First-principles data

| Compound | Space group | Case | Theory | Remark | Result | experiment |
|---|---|---|---|---|---|---|
| Mo3WC4 | #194 | -2.4% biaxial strain in the (0001) plane | PET-OMAD-S (machine-learned potential) | - | energy relative to the unstrained cell 25.91 meV/atom; mean in-plane stress, positive in tension -17.63 GPa | - |
| PbSi7C8 | #156 | at 4 GPa | MACE-MPA-0+D3(BJ) (machine-learned potential) | - | volume 11.1 Å³ per atom | - |
| Ni3Cu3Sn2 | Pm | - | PET-OMat-S (machine-learned potential) | without LO-TO splitting | top optical phonon 233 cm⁻¹ | - |
| monoclinic silver carbonate | - | - | PBEsol | - | volume 12.3 Å³ per atom | volume 12.57 Å³/atom (diffraction) |
| Cd2SSe | - | 2D form | LDA | - | electron affinity 4.81 eV | - |
| SiGe | #166 | -0.75% biaxial strain in the (0001) plane | MACE-MPA-0 (machine-learned potential) | - | energy relative to the unstrained cell 1.403 meV/atom; mean in-plane stress, positive in tension -1.401 GPa | - |
| BiSbTe3 | #11 | - | HSE03 | - | calculated band gap 0.37 eV | - |
| Al6CoIr5 | #65 | -2% uniaxial strain along [100] | PBE | - | density of states within about 0.4 eV of the Fermi level 0.259 states/eV per atom; spin polarisation near the Fermi level 23.50 %; largest spin moment on one atom 0.614 μB; energy relative to the unstrained cell 5.155 meV/atom; uniaxial stress, positive in tension -5.989 GPa | - |
| SnPbSeTe | #123 | - | LDA | - | volume 29.0 Å³ per atom | - |
| β-quartz silica | - | - | PBEsol | - | energy relative to the C2/c structure 4.33 meV/atom | - |
| TiCdPr2O6 | #225 | - | HSE06 | - | calculated band gap 0.00 eV | - |
| h-scandium nitride | - | - | GW (G0W0 from LDA) | - | calculated band gap 1.60 eV | ScN (Fm-3m): band gap 0.9 eV |
| delta′-Ti2N | I41/amd | +2% biaxial strain in the (001) plane | PBEsol | - | density of states within about 0.2 eV of the Fermi level 0.468 states/eV per atom; energy relative to the unstrained cell 13.84 meV/atom; mean in-plane stress, positive in tension 8.616 GPa | - |
| indium nitride | - | - | PET-OMat-S (machine-learned potential) | - | elastic constant C44 51.26 GPa; Poisson's ratio (Hill average) 0.298; Vickers hardness (empirical estimate) 8.401 GPa; longitudinal speed of sound in a polycrystal 5.391 km/s; transverse speed of sound in a polycrystal 2.893 km/s; elastic Debye temperature 381.0 K | Vickers hardness 11.2 GPa, Debye temperature 660 K (wurtzite, calorimetric, calorimetry); InN (P63mc): C44 55 GPa (film, grazing-incidence inelastic x-ray scattering) |
| ZnSnO2 | #156 | - | HSE03 | - | calculated smallest direct gap 0.797 eV | - |
| InGaSe2 | - | sheet | LDA | - | calculated smallest direct gap 1.624 eV | - |
| GaBNP | #187 | -1% biaxial strain in the (0001) plane | PBE+D3(BJ) | - | strain normal to the (0001) plane 0.148 % | - |
| In2VCS | P-6m2 | - | PET-OMat-S (machine-learned potential) | - | lowest optical phonon at the zone centre (negative if imaginary) 23.78 cm⁻¹ | - |
| CdMgSSe | #156 | - | vdW-DF-cx | - | lowest optical phonon at the zone centre (negative if imaginary) 63.56 cm⁻¹ | - |
| GeSc2Se2Te2 | #44 | - | PBE | - | volume 26.8 Å³ per atom | - |
| MgIn3 | P4/mmm | started as Cmmm | LDA | - | energy of formation -0.05 eV per atom | - |
| InGaAlP3 | C2221 | - | PW91 | - | hole mass (harmonic mean over directions) 0.246 m_e | - |
| Sc5InN6 | #155 | - | PBE | - | transverse speed of sound in a polycrystal 3.907 km/s; elastic Debye temperature 542.4 K | - |
| Mo2W | #12 | - | EAM (force field) | - | volume 15.8 Å³ per atom | - |